First-principles data

- Cr3B4 (Immm), -2.4% uniaxial strain along [001]: r2SCAN meta-GGA volume 7.8 Å³ per atom [experimental value: unstrained Cr3B4 (Immm): volume 8.20 Å³/atom (diffraction)]
- orthorhombic Nb2Ni5Al (Pmmm): PET-OMat-S (machine-learned potential) (remark: doubtful: it relaxed to a cell whose proportions differ from the given one's by over 8%) volume 13.1 Å³ per atom
- Zn4As3P5 (P1): PET-OMat-S+D3(BJ) (machine-learned potential) volume 20.9 Å³ per atom
- C9H8INO2S (P-1): rVV10 volume 11.8 Å³ per atom [experimental value: volume 12.69 Å³/atom (298 K, diffraction)]
- monoclinic Ag2YGaGeO6 (C2), P = 1.5 GPa: CHGNet 0.3.0 (machine-learned potential) volume 14.5 Å³ per atom
- orthorhombic In3BP3As (Amm2): PET-OMat-S (machine-learned potential) volume 23.0 Å³ per atom
- monoclinic ordered WGe0.75Si1.25 (Cm), +1.2% equibiaxial strain in (010): PET-MAD-S 1.6 (machine-learned potential) volume 14.3 Å³ per atom
- orthorhombic ordered Hf0.5Zr0.5Se5 (Amm2), -1.2% equibiaxial strain in (001): HSE06+D3(BJ) volume 24.0 Å³ per atom